formula, space group, case, theory, mean atomic volume [Å3/atom], expt.
Ba2Nb2O7, #12, "ε_[010] = +1.5%, uniaxial", GGA-PBEsol, 20.1, -
HgNbRh2, #139, -, GGA-PBEsol, 15.6, -
Cd4MgSe5TeZn, #8, -, GGA-PBEsol, 27.8, -
CoV3, #223, -, WC, 12.1, -
BiGeInS, #156, -, HSE06+D3(BJ), 27.5, -
MnAlF5, Immm, -, GGA-PBEsol, 12.2, MnAlF5 (Cmcm): volume 12.03 Å³/atom (diffraction)
Nb2PtAl3, P63/mmc, -, vdW-DF-cx, 15.6, -
Mg3OSn, #221, -, GGA-PBEsol, 16.4, -
AgMn3N, #115, -, r²SCAN, 13.1, AgMn3N (Pm-3m): volume 12.99 Å³/atom (diffraction)
TiSi2C3, P3m1, -, r²SCAN, 11.2, -
AgK2Sb, #63, "ε_[100] = -0.75%, uniaxial", vdW-DF3-opt1, 32.4, unstrained AgK2Sb (C2221): volume 33.97 Å³/atom (diffraction)
AlCuF5, #71, -, MACE-MPA-0 (machine-learned potential), 11.9, -
Al7As5Bi3In, #160, -, GGA-PBEsol, 26.7, -
Ga4InP2Sb3, #160, under 1 GPa pressure, r²SCAN, 26.0, -
N3Ti2Y, #164, -, r2SCAN+SOC, 10.9, -
antifluorite Li2Te, #225, -, r2SCAN+rVV10, 22.5, volume 22.93 Å³/atom (diffraction)